{"compound": "ordered CoSi0.5Ge0.5", "space_group": "Pmc21", "method": "SevenNet-0 (machine-learned potential)", "volume [Å^3/atom]": 12.5}
{"compound": "CePd2P2", "space_group": "I4/mmm", "method": "PBE", "net spin moment [μB per atom]": 0.10, "measured": "saturation moment per atom = 0.386 μB (ThCr2Si2-type tetragonal, single crystal, VSM magnetometry)"}